DFT results

compound	symmetry	system	theory	remark	net spin moment [Bohr magnetons per atom]	measured
D03 Fe3Si	-	-2.4% [001] uniaxial strain	MVS	-	1.79	unstrained Fe3Si (D0_3 (AlFe3 type), Fm-3m): saturation moment per atom 1.21 μB (6.5 K)
Mn3PtAs	P-4m2	-	PBEsol+SOC	-	0.00	-
B1 CrC	-	(110) plane strained biaxially by +0.8%	PBEsol	-	0.37	-
Sc5FeTe6	P-31m	-	PBEsol	-	0.23	-
Sn2CuO2Cl2	C2/m	-	rVV10	-	0.13	-
NdGeBi	Cmcm	-	HSE06	-	1.02	-
BaFeO3	Pm-3m	(001) plane strained biaxially by -2.25%	HSE06	-	0.80	unstrained BaFeO3 (cubic perovskite, Pm-3m): saturation moment per atom 0.7 μB (powder, in a saturating field, magnetisation)
K2V2Br5Cl	Amm2	-	r²SCAN+rVV10	not the ground state	0.60	-